anticotunnite Li2O, -1% strain applied along the [010] axis by GGA-PBEsol -> strain energy 0.374 meV per atom, uniaxial stress σ (positive in tension) -1.591 GPa
ZrTl2Cl4IBr (Cm, #8) by SOGGA -> computed energy gap 2.51 eV
ZrGeO4 (Cmmm, #65) by DFT-LDA -> me* 0.38 m₀
Ga2PtRhTi2 (P-6m2, #187) by r²SCAN -> density of states N(E) averaged over approximately EF ± 0.2 eV 0.574 states/eV per atom
r-BS (R-3m) by r2SCAN+D3(BJ) (remark: doubtful: the cell may not be fully relaxed) -> c-axis lattice parameter 20.25 angstrom, calculated density 2.629 g/cm³; vs experiment: a = 3.059, c = 20.371 Å (rhombohedral r-BS, hexagonal setting, powder X-ray diffraction)
Ba2SnTe3 (P-3m1) by GGA-PBEsol -> C13 29.56 GPa, C33 53.11 GPa, C44 31.34 GPa, Poisson's ratio (Hill) 0.277, isotropic aggregate VP 3.298 km s⁻¹, transverse wave speed cT in a polycrystalline solid 1.833 km s⁻¹
NiMgO2 (I41/amd, #141) by HSE (remark: not the ground state) -> cell volume per atom 9.2 Å^3/atom
Sc4As3Se (Pm-3m, #221) by r²SCAN -> density of states N(E) averaged over approximately EF ± 0.2 eV 0.221 states/eV per atom